| Formula | Symmetry | System | observed | Method | Remark | Average volume per atom [A^3/atom] |
|---|---|---|---|---|---|---|
| SrCaPt3Zn | R3m | at 20 GPa | - | r²SCAN | - | 16.8 |
| GaBNAs | P3m1, no. 156 | - | - | BEEF-vdW | - | 13.2 |
| Nb4W | I4/m, no. 87 | -0.75% biaxial strain in the (001) plane | - | rev-vdW-DF2 | - | 17.3 |
| Ga4PAsSb2 | I-4 | - | - | LDA | - | 24.1 |
| Hf2ZrS4Te2 | P3m1, no. 156 | at 1 GPa | - | r2SCAN+D3(BJ) | - | 24.3 |
| tantalum diantimonide | Immm, no. 71 | - | - | PET-MAD-S 1.6 (machine-learned potential) | doubtful: it relaxed to a cell whose proportions differ from the given one's by over 8% | 24.7 |
| GaB2Sb3 | P3m1, no. 156 | - | - | MACE-MPA-0 (machine-learned potential) | - | 21.5 |
| Pb2HfTiO6 | Imm2, no. 44 | at 12 GPa | - | MS0 | - | 13.0 |
| Au3In | Pmmn | at 3 GPa | Au3In (Pmmn) at ambient pressure: volume 17.98 Å³/atom (diffraction) | PET-OMAD-S (machine-learned potential) | - | 17.4 |
| WZnAl2 | I-4m2, no. 119 | +1% biaxial strain in the (001) plane | - | HSE | - | 14.8 |
| Sr2LaNi | P4mm, no. 99 | - | - | GGA-PBEsol | - | 33.2 |
| Mg4Pt3AuGa2 | C2, no. 5 | - | - | OFR2 | - | 17.4 |
| rock-salt CsF | Fm-3m | +2.25% biaxial strain in the (001) plane | unstrained CsF (Fm-3m): volume 27.11 Å³/atom (diffraction) | WC | - | 27.6 |
| Sc2In2S | R-3m | -0.5% uniaxial strain along [11-20] | - | GGA-PBEsol | - | 21.8 |
| CuAu-type copper indium telluride | - | - | CuInTe2 (I-42d): volume 29.33 Å³/atom (diffraction) | r²SCAN | - | 30.4 |
| Ru2Cu | I4/mmm | - | - | MACE-MPA-0 (machine-learned potential) | - | 13.3 |